Simulation summary

Within PBEsol, YInSc5N7 (R3m) is found to have a calculated smallest valence-to-conduction band gap at the same k-point of 1.026 eV.
Within SevenNet-l3i5 (machine-learned potential), ordered La2Ga2Se0.5S0.5 (C2/m) is found to have a cell volume per atom of 25.9 Å³ per atom.
Within PBEsol, PdZr2Hf (P4/mmm) is found to have an elastic stiffness constant C33 of 140.5 GPa, an elastic stiffness constant C44 of 76.29 GPa, a νH of 0.325, an aggregate compressional wave velocity VP of 4.447 km/s, an aggregate shear-wave velocity VS of 2.264 km/s and a ΘD (elastic) of 279.2 K.
In2AuAg (P-3m1) was studied in HSE06, where its wavenumber of the lowest-lying optical phonon at the Brillouin zone centre (negative if imaginary) equals 75.61 cm⁻¹.
Bi3SbS4Br4 (P1) was studied in r²SCAN+D3(BJ), where its ΔHf equals -0.73 eV/atom.
Within PET-OMat-S (machine-learned potential), wakefieldite (VYO4) is found to have a cell volume per atom of 13.8 Å³ per atom. Experimentally, it has a volume of 13.28 Å³/atom (diffraction).
Within r2SCAN, 15R-ZnS (R3m) is found to have a cell volume per atom of 19.6 Å³ per atom. In experiments on it, the volume is 19.85 Å³/atom (15-layer polytype, diffraction).
MoTi3Si2 (Cmmm) was studied in HSE06, where its ΔHf equals -0.60 eV/atom.